{"compound": "CoCuIn", "space_group": "I4mm", "system": "at 12 GPa", "method": "HISS", "volume per atom [Å³/atom]": 13}
{"compound": "Au₅Al", "space_group": "Pmmn", "method": "HISS", "volume per atom [Å³/atom]": 17}
{"compound": "Mn₂Co₃Sn", "space_group": "P3̄m1", "method": "MACE-MPA-0 (machine-learned potential)", "volume per atom [Å³/atom]": 13}
{"compound": "V₉MoW", "space_group": "Cm", "system": "at 4.5 GPa", "method": "SG4", "volume per atom [Å³/atom]": 13}
{"compound": "ordered Ta₂.₇₅Nb₀.₂₅Cr", "space_group": "Pm3̄m", "system": "-1% uniaxial strain along [111]", "method": "PET-OMat-S (machine-learned potential)", "volume per atom [Å³/atom]": 17}
{"compound": "C₇H₇N₅O₂S", "space_group": "P1̄", "method": "rVV10", "volume per atom [Å³/atom]": 10, "lab value": "volume = 10.99 Å³/atom (296 K, diffraction)"}
{"compound": "Sc7Ni2Te2", "space_group": "Imm2", "system": "+3% uniaxial strain along [100]", "method": "r2SCAN+rVV10", "volume per atom [Å³/atom]": 22}
{"compound": "C₁₆H₆S₆", "space_group": "C2/c", "system": "at 0.5 GPa", "method": "PET-MAD-S 1.6+D3(BJ) (machine-learned potential)", "volume per atom [Å³/atom]": 12, "lab value": "C16H6S6 (C2/c) at ambient pressure: volume = 12.73 Å³/atom (160 K, diffraction)"}